crystal, space group, system, measured, theory, remark, result
CaNi2Ga, R-3m, -, -, DFT-r2SCAN, -, volume per atom 17.8 Å³/atom
CuAl2Se3I, Cm, -, -, LDA+U, -, computed minimum direct band gap 1.406 eV
SrMg2P2, P-3m1, -, -, DFT-r2SCAN, without LO-TO splitting, maximum zone-center phonon frequency (no LO-TO splitting) 313 cm^-1
SrB2PtO6, R-3, -, -, DFT-r2SCAN, -, lowest optical-branch frequency at the BZ center (negative for an imaginary mode) 120.7 cm^-1; direction-averaged optical dielectric constant 4.102; directionally averaged long-wavelength refractive index 2.025; birefringence Δn (ne − no) -0.357
Bi6WO12, R-3, shear strain of +3% between the [1-100] and [11-20] directions, -, DFT-PBEsol, -, static dielectric constant ε0 58.7
Ga2Al2N3P, P3m1, "ε_[1-100] = +1.6%, uniaxial", -, PET-OMat-S (machine-learned potential), -, volume per atom 13.2 Å³/atom
wurtzite zinc selenide, -, -, volume 22.39 Å³/atom (diffraction), DFT-PBEsol, -, volume per atom 22.4 Å³/atom
NaKSeO4, I-4, -, -, DFT-PBEsol, -, electron effective mass 0.67 m₀